formula, symmetry, case, method, remark, result, expt.
AlCu4, "C2/m, #12", -, HSE06, doubtful: it includes the strain energy of another functional's geometry, formation energy from the elements -0.2 eV per atom, -
Zr4W, P-1, -, vdW-DF3-opt1, -, DOS within ~0.4 eV of EF 1.272 states/eV per atom, -
Pt3STe4Se, R3, -, r2SCAN+D3(BJ), -, DOS within ~0.4 eV of EF 0.317 states/eV per atom; maximum zone-centre phonon frequency ω_max of the modelled cell 250.7 cm⁻¹; ΔE_mix vs. R3 Pt3SSe5 and R3 Pt3STe5 8.303 meV atom⁻¹, -
cobalt sulfoantimonide, "Pca21, #29", -, HSE06, -, volume per atom 16 A^3/atom, CoSbS (Pmn21): volume = 17.15 Å³/atom (diffraction)
B12AsP, "R3m, #160", -, PET-OMAD-S (machine-learned potential), -, S-wave velocity of the polycrystalline material 7.304 km/s; θD^el 1149 K, -
Ta5Cr, C2/m, "+2% uniaxial strain along [001], other dimensions held", TM, -, DOS within ~0.2 eV of EF 1.210 states/eV per atom, -
MoAu2Cu, P4/mmm, -, PET-OMat-S (machine-learned potential), -, Voigt–Reuss–Hill shear modulus 45.56 GPa; polycrystalline Young's modulus (Hill) 125.0 GPa; second-order elastic constant C11 225.2 GPa; second-order elastic constant C12 128.9 GPa; second-order elastic constant C13 143.6 GPa; second-order elastic constant C33 181.6 GPa, -
Ag4PdSr, "P-6m2, #187", (10-10) plane strained biaxially by -3%, PBEsol, without LO-TO splitting, highest-frequency Γ mode without LO–TO splitting 231 cm⁻¹, -